Simulation summary

Formula	Symmetry	Case	Theory	Remark	Result	measured
Ni2Ge	Pnma	-0.75% biaxial strain in the (010) plane	CHGNet 0.3.0 (machine-learned potential)	-	energy relative to the unstrained cell 0.401 meV/atom; mean in-plane stress, positive in tension -0.682 GPa	-
MoSeTe	P6₃mc	-	DFT (LDA)	-	mean electron mass 0.53 m_e	-
intermetallic RuCu	R3̄m	-	DFT-PBE	doubtful: it includes the strain energy of another functional's geometry	energy of formation 0.31 eV/atom	-
TiSiC₂	P3m1	-	WC	-	computed smallest direct gap 1.227 eV	-
lead bromide (PbBr₂)	-	sheet	DFT-PBE	-	mean electron mass 0.33 m_e	-
tungsten arsenide WAs	I4₁md	lattice fixed to that of TaAs	DFT-r2SCAN	-	mean distance to the nearest neighbour 2.617 Å; mean distance from the W site to its 6 nearest neighbours 2.618 Å	-
Sn2SSe	-	sheet	DFT-HSE06	doubtful: the k-points may have missed a band edge, or a crossing of bands	computed smallest direct gap 1.556 eV	-
gold indium selenide AuInSe₂	P4̄m2	-	DFT-PBEsol	-	energy of formation -0.25 eV/atom	-
Bi₂VSbO₈	I4̄	-	DFT-PBE	-	energy of formation -1.58 eV/atom	-
face-centered cubic gold	-	-	CHGNet 0.3.0 (machine-learned potential)	-	volume 18.2 Å³/atom	volume 16.88 Å³/atom (293 K, diffraction)
Ni6GaAl	P4/mmm	+1.5% biaxial strain in the (001) plane	DFT-PBEsol	-	density of states within about 0.2 eV of the Fermi level 0.930 states/eV per atom; spin polarisation near the Fermi level -40.21 %; largest spin moment on one atom 0.256 μB; energy relative to the unstrained cell 3.060 meV/atom; mean in-plane stress, positive in tension 2.918 GPa	-
wurtzite mercury telluride	-	(112̄0) plane strained biaxially by -1.5%	PET-MAD-S 1.6+D3(BJ) (machine-learned potential)	without LO-TO splitting	top optical phonon 146 cm-1	HgTe (zinc blende, F-43m): highest zone-centre phonon 116 cm⁻¹ (film, 1.5 K, resonant Raman scattering)